Within PBEsol, Cs5Sr2Sb3 (I4/mmm) is found to have a conduction-band effective mass of 0.21 m_e.

Within r2SCAN, a sheet of Cr2I2ClBr3 (remark: doubtful) is found to have a conduction-band effective mass of 4.85 m_e.

Within PBE+D3(BJ), an ultrathin sheet of rhombohedral ZrNCl (R-3m, no. 166) (layer count 1) is found to have a conduction-band effective mass of 0.57 m_e.

Within LDA+U, tetragonal ScAlTaVO8 (I-4, no. 82) is found to have a conduction-band effective mass of 1.05 m_e.

Hg2Al3InSe8 (C2) was studied in PBE+D3, where its conduction-band effective mass equals 0.15 m_e.

Within r2SCAN, tetragonal Sr2CaAsBr3 (P4/mmm, no. 123) is found to have a conduction-band effective mass of 0.42 m_e.

ZnSiN2 (R-3m) was studied in rev-vdW-DF2, where its conduction-band effective mass equals 0.42 m_e.

Within LDA, an ultrathin sheet of monoclinic AlSe (C2/m, no. 12) (5 layers thick) is found to have a conduction-band effective mass of 0.37 m_e.

monoclinic Cd2ZnHgSSe3 (Pm, no. 6) was studied in PBEsol (remark: doubtful: the gap is so narrow that the bands may be inverted), where its conduction-band effective mass equals 0.04 m_e.

An ultrathin sheet of rhombohedral Zn2PI (R3m, no. 160) (layer count 1) was studied in rev-vdW-DF2, where its conduction-band effective mass equals 0.20 m_e.

Al3In3Ga2P6As2 (P1) was studied in PBEsol, where its conduction-band effective mass equals 0.15 m_e.

Within LDA, monoclinic Hg3BiSbS2Cl8 (Cm, no. 8) (remark: doubtful) is found to have a conduction-band effective mass of 1.66 m_e.

BiSbSTe2 (C2/m) was studied in LDA, where its conduction-band effective mass equals 0.15 m_e.

Within LDA, SiGe3C2O2S2 (P1) is found to have a conduction-band effective mass of 0.41 m_e.

Al4As3Sb (R3m) was studied in PBE, where its conduction-band effective mass equals 0.10 m_e.

Within PBE+D3(BJ), rhombohedral InSe (R3m, no. 160) is found to have a conduction-band effective mass of 0.07 m_e. Measurements on it find an electron mass of 0.081 m_e (layered, along c, cyclotron resonance).

Within PBEsol, monoclinic In4GaP4As (Cm, no. 8) is found to have a conduction-band effective mass of 0.04 m_e.

Within LDA, MoSTe (Cm) (remark: doubtful) is found to have a conduction-band effective mass of 0.65 m_e.

Within PBEsol, NaLi3Nb4O12 (R3) (remark: doubtful) is found to have a conduction-band effective mass of 1.20 m_e.

monoclinic Zn2SnSiN4 (Pc, no. 7) was studied in LDA, where its conduction-band effective mass equals 0.18 m_e.

Within PBEsol, AlGaB2N4 (Amm2) is found to have a conduction-band effective mass of 0.50 m_e.

tetragonal Na2TaNbO6 (P4/m, no. 83) was studied in mBJ (remark: doubtful), where its conduction-band effective mass equals 0.58 m_e.

cubic BaSrZrPbO6 (F-43m, no. 216) was studied in PBEsol, where its conduction-band effective mass equals 0.37 m_e.

Within r2SCAN+D3(BJ), InGaSe2 (P-3m1) is found to have a conduction-band effective mass of 0.13 m_e.